Simulation summary

1. tetragonal sodium praseodymium sulfide NaPrS2 (P4/mmm): HSE06 hybrid DFT (remark: 4f levels left out) computed band gap 1.13 eV
2. orthorhombic SrSnO3 (Pnma): HSE06 hybrid DFT computed band gap 3.60 eV [experiment: optical gap 4.06 eV (perovskite)]
3. monoclinic silver tin antimonide AgSn2Sb3 (Cc): r2SCAN+rVV10 computed band gap 0.00 eV
4. monoclinic ordered ZnI2.5Cl0.5 (C2/c): r2SCANh computed band gap 2.82 eV
5. 4Hb-TaS2 (P63/mmc): rev-vdW-DF2 computed band gap 0.00 eV
6. rhombohedral NiPtS2Cl2 (R-3m): HSE06 hybrid DFT computed band gap 2.55 eV
7. monoclinic ordered Na0.5Li0.5Zn2InTe4 (Pm): HSE06 hybrid DFT computed band gap 2.04 eV
8. C15b MgCu4Sn: r2SCAN meta-GGA computed band gap 0.00 eV
9. ScAlF6 (R-3): DD-r2SCANH computed band gap 13.87 eV
10. triclinic KNa4LiAlAs3 (P-1): HSE06 hybrid DFT computed band gap 1.45 eV
11. cubic barium lead oxide Ba6PbO8 (Fm-3m): HSE06 hybrid DFT computed band gap 2.36 eV
12. WMoSe2S2 (P-6m2): HSE06+D3 computed band gap 1.22 eV [experiment: WMoSe2S2 (alloy, P63/mmc): optical gap 1.74 eV (nanostructure, UV-Vis absorbance)]
13. monoclinic ordered Mg0.25Zn0.75Sb (P21): HSE06 hybrid DFT computed band gap 0.67 eV
14. triclinic titanium niobium oxide TiNb2O7 (P1): HSE06 hybrid DFT computed band gap 3.70 eV
15. orthorhombic silver tin phosphide AgSn2P3 (Cmc21): HSE06+D3 computed band gap 0.97 eV
16. trirutile LiFe2F6 (P42nm): r2SCAN+U computed band gap 0.95 eV
17. rhombohedral bismuth scandium oxide BiScO3 (R3c): r2SCAN+rVV10 computed band gap 3.53 eV
18. 4H-ZnS (P63mc): HSE06 hybrid DFT computed band gap 3.41 eV [experiment: band gap 3.85 eV (4H)]
19. CuGaGe2N4 (I-4): HSE06 hybrid DFT computed band gap 1.83 eV
20. tetragonal intermetallic Nb3In (P4/mmm): r2SCAN meta-GGA computed band gap 0.00 eV [experiment: Nb3In (Pm-3n): band gap 0 eV (a metal, no gap)]
21. triclinic BaPbLa2Ga2O8 (P-1): HSE06 hybrid DFT computed band gap 4.76 eV
22. tetragonal iron gallium nitride FeGaN2 (I-42d): HSE06 hybrid DFT computed band gap 3.14 eV
23. orthorhombic Ag2HgSiTe4 (Pmn21): HSE06 hybrid DFT computed band gap 0.75 eV
24. monoclinic ordered HfSe1.5S1.5 (Pm): HSE06+D3 computed band gap 1.08 eV